Computed values

Calculations on alpha-quartz SiO2 (P3_221) (+1.5% uniaxial strain parallel to [0001]) with LDA yield a calculated VBM–CBM gap of 5.83 eV. In the lab, unstrained SiO2 (quartz, P3121) shows a band gap of 9.0 eV (approximate).
With r²SCAN, we obtain for Hg2Cd4S4TeSe (P1) an E_form of -0.57 eV atom⁻¹.
Calculations on In3PSb2 (I-4m2) with PET-MAD-S 1.6 (machine-learned potential) yield a mean atomic volume of 31.6 A^3/atom.
Calculations on Ti2B (R-3m) with LDA yield a lowest zone-center optical phonon frequency (negative if imaginary) of 259.8 cm^-1.
Calculations on CuAg2SbS4 (I-4) with PET-OMAD-S (machine-learned potential) yield an elastic stiffness c44 of 20.23 GPa, a Poisson's ratio (Voigt–Reuss–Hill average) of 0.392, a longitudinal wave speed cL in a polycrystal of 4.074 km/s, a polycrystalline transverse sound velocity of 1.720 km/s and a θD from the mean sound velocity of 207.7 K.
Calculations on K3Rb3OTe2 (Fmm2) with HSE (remark: doubtful: it includes the strain energy of another functional's geometry) yield an enthalpy of mixing ΔH_mix from the Fm-3m end members Rb6OTe2 and K6OTe2 of 3.752 meV/atom.
Calculations on Mg5CaP4 (P-3m1) with r²SCAN yield a mean atomic volume of 20.4 A^3/atom.
With LDA, we obtain for Hf2LiN3 (P-3m1) a hole effective mass mh* harmonically averaged over directions of 0.738 m0.
With HSE, we obtain for Cu2HgGeSTe2Se (Cm) an E_form of -0.28 eV atom⁻¹.
Calculations on PbCuAgSiTe4 (I-4) with LDA yield a mean atomic volume of 29.9 A^3/atom.
Calculations on HfNb3AuIn (P1) with rMS-RPBEl yield a DOS near EF (about ±0.4 eV) of 0.778 states/eV per atom.
Calculations on KHO (Cmc2_1) with PBEsol+SOC yield a mean atomic volume of 13.2 A^3/atom. Experiment gives KHO (P21/c) a volume of 14.04 Å³/atom (diffraction).
Calculations on BiAlSr2O6 (I4/m) with SevenNet-0 (machine-learned potential) (remark: without LO-TO splitting) yield a highest Γ-point phonon frequency of 630 cm^-1.
With GGA-PBEsol, we obtain for kesterite ZnAg2SiSe4 (remark: doubtful) an average ε∞ of 8.795, an average κL at 300 K of 0.739 W m-1 K-1, a κph(300 K) perpendicular to the c axis of 0.778 W m-1 K-1, a c-axis κ_lat at 300 K of 0.663 W m-1 K-1, an orientation-averaged phonon thermal conductivity at 300 K for isotopically pure material of 0.744 W m-1 K-1 and an orientationally averaged refractive index in the long-wavelength limit of 2.966.
With GGA-PBEsol, we obtain for Cu4ZnNb (F-43m) (remark: without LO-TO splitting) a highest Γ-point phonon frequency of 380 cm^-1.
With GGA-PBEsol, we obtain for Au4Cs4Se2TeS (Imm2) (remark: without LO-TO splitting) a highest Γ-point phonon frequency of 328 cm^-1.
Calculations on ScHOSe (P2_1/m) with HSE yield a calculated direct band gap of 2.936 eV.
With GGA-PBEsol, we obtain for Zn7V (Fm-3m) a Poisson's ratio (Voigt–Reuss–Hill average) of 0.333, a longitudinal wave speed cL in a polycrystal of 4.638 km/s, a polycrystalline transverse sound velocity of 2.319 km/s and a θD from the mean sound velocity of 323.4 K.
Calculations on Al4Zn2Lu2SiGe (Amm2) with PET-OMat-S (machine-learned potential) yield a lowest zone-center optical phonon frequency (negative if imaginary) of 46.67 cm^-1.
With r²SCAN, we obtain for PbAuCl3 (Pm) (lattice parameters set to AgPbCl3 values) a calculated direct band gap of 3.789 eV.
With r²SCAN, we obtain for ordered ZnS0.5Te0.5 (P3m1) a unit-cell parameter a of 4.066 Å, a length of lattice vector c of 6.686 Å, a ρ of 5.038 g/cc, a mean nearest-neighbour (NN) spacing of 2.417 Å, a smallest first-neighbour distance of sulfur of 2.328 Å and a longest S–X distance (X = first-shell neighbor) of 2.438 Å.
Calculations on ScLaSe2 (R3m) with PET-MAD-S 1.6 (machine-learned potential) yield a lowest zone-center optical phonon frequency (negative if imaginary) of 115.8 cm^-1.
With GGA-PBEsol, we obtain for ferroelectric TaLiO3 (R3c) (+3% uniaxial strain parallel to [0001]) (remark: doubtful) a c-axis κ_lat at 300 K of 6.818 W m-1 K-1. Experimentally, unstrained TaLiO3 (R3c) has a thermal conductivity of 4.2 W/(m K) (single crystal).
Calculations on AgRh2Ge (P4/mmm) with MS-B86bl yield a DOS near EF (about ±0.2 eV) of 0.662 states/eV per atom and an average electron speed at the Fermi level of 2.859 10⁵ m/s.